{"formula": "orthorhombic NiGe", "sg": "Pnma", "case": "-0.8% uniaxial strain along [100]", "xc": "GGA-PBEsol", "average volume per atom [Å³/atom]": 13, "expt.": "unstrained NiGe (Pnma): volume 13.40 Å³/atom (diffraction)"}
{"formula": "Sr3Mo2CoO9", "sg": "Cmcm", "xc": "PBE+U", "average volume per atom [Å³/atom]": 13}
{"formula": "D022 hafnium trialuminide", "xc": "RPBE", "average volume per atom [Å³/atom]": 18}
{"formula": "GaAlO3", "sg": "R32", "case": "uniaxially strained by +2.4% along [0001]", "xc": "PET-OMAD-S+D3(BJ) (machine-learned potential)", "average volume per atom [Å³/atom]": 9}
{"formula": "CuZr2", "sg": "C2/m", "case": "(010) in-plane biaxial strain of -1.2%", "xc": "GGA-PBEsol", "average volume per atom [Å³/atom]": 19, "expt.": "unstrained CuZr2 (I4/mmm): volume 19.33 Å³/atom (diffraction)"}
{"formula": "CoNi4Si10", "sg": "R-3m", "xc": "DFT-LDA", "average volume per atom [Å³/atom]": 13}
{"formula": "Na6VO5", "sg": "Cmcm", "xc": "PBE+U", "average volume per atom [Å³/atom]": 13}
{"formula": "TiSnSi2O8", "sg": "P3", "case": "at 3 GPa", "xc": "GGA-PBEsol", "average volume per atom [Å³/atom]": 17}
{"formula": "Ti4Co7Ge6", "sg": "Im-3m", "case": "uniaxially strained by +1% along [111]", "xc": "PET-MAD-S 1.6 (machine-learned potential)", "average volume per atom [Å³/atom]": 13}
{"formula": "PtAgCuAl", "sg": "Pmmm", "case": "(001) in-plane biaxial strain of +1%", "xc": "GGA-PBEsol", "average volume per atom [Å³/atom]": 14}
{"formula": "Ba3ZrNb2O9", "sg": "P4/mmm", "xc": "SevenNet-l3i5 (machine-learned potential)", "average volume per atom [Å³/atom]": 15}
{"formula": "Fe7Ni", "sg": "Im-3m", "case": "-1.6% biaxial strain in the (111) plane", "xc": "CHGNet 0.3.0 (machine-learned potential)", "average volume per atom [Å³/atom]": 11}
{"formula": "MnPtNi6", "sg": "Fm-3m", "xc": "GGA-PBEsol", "average volume per atom [Å³/atom]": 11}
{"formula": "WAlN2", "sg": "P3m1", "xc": "rSCAN", "average volume per atom [Å³/atom]": 11}
{"formula": "TaNiAl2", "sg": "I-4m2", "xc": "DFT-LDA", "average volume per atom [Å³/atom]": 14}
{"formula": "AuIn2Sn2", "sg": "C2/c", "case": "+2.4% uniaxial strain along [001]", "xc": "r²SCAN", "average volume per atom [Å³/atom]": 25}
{"formula": "wurtzite gallium phosphide", "sg": "P6_3mc", "case": "(0001) in-plane biaxial strain of +0.75%", "xc": "GGA-PBEsol", "average volume per atom [Å³/atom]": 20, "expt.": "unstrained GaP (F-43m): volume 20.24 Å³/atom (diffraction)"}
{"formula": "cesium", "sg": "Im-3m", "xc": "GGA-PBEsol", "average volume per atom [Å³/atom]": 109, "expt.": "volume 110.45 Å³/atom (5 K, diffraction)"}
{"formula": "alpha-FeSO4", "sg": "Cmcm", "case": "spins alternating (010) planes", "xc": "GGA-PBE", "average volume per atom [Å³/atom]": 12, "expt.": "FeSO4 (Pnma): volume 11.81 Å³/atom (293 K, diffraction)"}
{"formula": "TaSi4C5", "sg": "P3m1", "case": "(0001) in-plane biaxial strain of +1.5%", "xc": "r²SCAN", "average volume per atom [Å³/atom]": 11}
{"formula": "TiNbAlC", "sg": "P-6m2", "case": "(0001) in-plane biaxial strain of +0.8%", "xc": "GGA-PBEsol", "average volume per atom [Å³/atom]": 14}
{"formula": "ordered In0.5Ga0.5N", "sg": "P-4m2", "case": "uniaxially strained by -2% along [100]", "xc": "PBE+D3(BJ)", "average volume per atom [Å³/atom]": 14}
{"formula": "SrAl2HfO6", "sg": "P4/mmm", "xc": "GGA-PBEsol", "average volume per atom [Å³/atom]": 10}
{"formula": "rock-salt strontium sulfide", "case": "at 1.5 GPa", "xc": "PET-OMat-S (machine-learned potential)", "average volume per atom [Å³/atom]": 27, "expt.": "SrS (Fm-3m) at ambient pressure: volume 27.26 Å³/atom (diffraction)"}